## NbO$_{4}$Rb$_{3}$ (I4/mmm)
r2SCAN results
formation energy: -1.76 eV per atom

## KNa2P (Fm-3m)
HSE06 results
volume: 23.4 Å³ per atom

## PtS$_{2}$Se$_{2}$V (P3m1)
LDA (VWN) results
net magnetic moment: 0.18 μB per atom

## Na$_{2}$O$_{4}$PTl (Imm2)
r2SCAN results
remark: without LO-TO splitting
highest zone-center phonon frequency: 1022 cm⁻¹

## D022 titanium trialuminide
PBEsol+DMFT results
largest lasting moment of a d shell in the paramagnet: 0.153 μB
largest instantaneous moment of a d shell: 1.669 μB
mass enhancement of the quasiparticles: 1.136

## F$_{4}$InLi (Cmmm)
TASK results
hole mass (harmonic mean over directions): 1.813 m_e

## Al$_{3}$Ca$_{3}$PtSn$_{2}$ (P$\bar{6}$2m)
HSE06 results
remark: doubtful: the average over energy may be far from the value at the Fermi level itself, and can even change the other way
density of states within about 0.2 eV of the Fermi level: 0.302 states/eV per atom

## AlAuNb (P$\bar{6}$m2)
r2SCAN+rVV10 results
resistivity times mean free path, ρλ (in the basal plane): 15.48 10⁻¹⁶ Ω m²
resistivity times mean free path, ρλ (along c): 18.91 10⁻¹⁶ Ω m²

## AlAs$_{3}$Ga$_{3}$N (Pm), +0.5% isotropic strain within the (001) plane
PBEsol results
volume: 19.2 Å³ per atom

## Pb3CdSe2Te2 (R3m)
B3LYP results
calculated smallest direct gap: 1.477 eV

## Al$_{4}$PSb$_{3}$ (P$\bar{4}$m2), constrained to the Ga$_{4}$PSb$_{3}$ lattice
r2SCAN results
mean distance to the nearest neighbour: 2.562 Å
mean distance from the Al site to its 4 nearest neighbours: 2.585 Å

## AlS$_{2}$Sn (R$\bar{3}$m)
OFR2 results
density of states within about 0.2 eV of the Fermi level: 0.175 states/eV per atom
mean Fermi velocity: 8.720 10⁵ m/s

## Ge$_{2}$HfNi$_{2}$Pd (P4mm), under biaxial strain of +3% in the (001) plane, other dimensions fixed
r2SCAN results
density of states within about 0.2 eV of the Fermi level: 0.950 states/eV per atom
Drude plasma energy (mean over directions): 3.595 eV
Drude plasma energy (in the basal plane): 3.961 eV
resistivity times mean free path, ρλ (mean over directions): 11.81 10⁻¹⁶ Ω m²
resistivity times mean free path, ρλ (in the basal plane): 10.09 10⁻¹⁶ Ω m²
resistivity times mean free path, ρλ (along c): 17.95 10⁻¹⁶ Ω m²

## NaCuS (P4/nmm)
HSE06 results
density: 3.873 g/cm³
mean distance to the nearest neighbour: 2.584 Å
lattice constant a: 3.930 Å
lattice constant c: 6.586 Å
mean distance from the Cu site to its 4 nearest neighbours: 2.443 Å

## IrCu8 (I4/mmm), +1.5% uniaxial strain along [110], other dimensions held
r2SCAN results
calculated band gap: 0.00 eV

## Co$_{4}$PtSc$_{5}$ (P4/mmm)
PET-OMat-S (machine-learned potential) results
volume: 15.8 Å³ per atom

## Ag$_{4}$CuRh (Pmmm)
SevenNet-0 (machine-learned potential) results
shear modulus (Hill average): 13.93 GPa
Young's modulus (Hill average): 39.88 GPa
Poisson's ratio (Hill average): 0.431
longitudinal speed of sound in a polycrystal: 3.387 km/s
transverse speed of sound in a polycrystal: 1.175 km/s
elastic Debye temperature: 156.6 K

## tungsten digermanide (WGe$_{2}$) (I4/mmm), under biaxial strain of +2% in the (001) plane, other dimensions fixed
HSE06 results
lowest optical phonon at the zone centre (negative if imaginary): 146.9 cm⁻¹

## AuLiS (Cmcm)
LDA results
formation energy: -0.70 eV per atom

## Al$_{4}$AsTe$_{3}$ (I4/mmm)
LDA results
bulk modulus: 67 GPa

## Ga$_{2}$In$_{2}$S$_{5}$Se (C2), uniaxially strained by -4.5% along [100]
MACE-MPA-0 (machine-learned potential) results
volume: 21.1 Å³ per atom

## Cd4STe3 (I-42m)
HSEsol+SOC results
mean electron effective mass: 0.10 electron masses

## CaN$_{2}$Pb (I$\bar{4}$2d)
HSE06 results
calculated smallest direct gap: 1.355 eV

## C$_{3}$GePbSi$_{2}$Sn (Cm)
r2SCAN+SOC results
formation energy: 0.60 eV per atom

## CaSi2 (P6/mmm), on the lattice of BaSi2
PBEsol+U results
remark: without LO-TO splitting
highest zone-center phonon frequency: 433 cm⁻¹
measured: unstrained CaSi2 (layered Zintl phase, R-3m): highest zone-centre phonon 415 cm⁻¹ (powder, Raman spectroscopy)

## BaCa$_{2}$O$_{3}$ (Immm)
PBEsol results
remark: without LO-TO splitting
highest zone-center phonon frequency: 391 cm⁻¹

## GaHf$_{2}$Sb$_{3}$ (P$\bar{4}$m2)
vdW-DF3-opt2 results
density of states within about 0.2 eV of the Fermi level: 0.391 states/eV per atom

## Hf$_{2}$P$_{6}$Y$_{3}$Zr (C2/m)
r2SCAN+SOC results
volume: 20.2 Å³ per atom

## AuBa$_{2}$ (P$\bar{3}$m1), sheared by +3% between the [11$\bar{2}$0] and [0001] axes
r2SCAN results
calculated band gap: 0.00 eV

## O$_{4}$PdSr$_{2}$ (Cmmm)
LDA results
transverse speed of sound in a polycrystal: 3.087 km/s
elastic Debye temperature: 408.1 K

## NiAs-type NbS (P63/mmc), -3% biaxial strain in the (10-10) plane
HISS results
lowest optical phonon at the zone centre (negative if imaginary): 168.8 cm⁻¹

## InSiS3 (P-31m)
r2SCAN+D3(BJ) results
formation energy: -0.81 eV per atom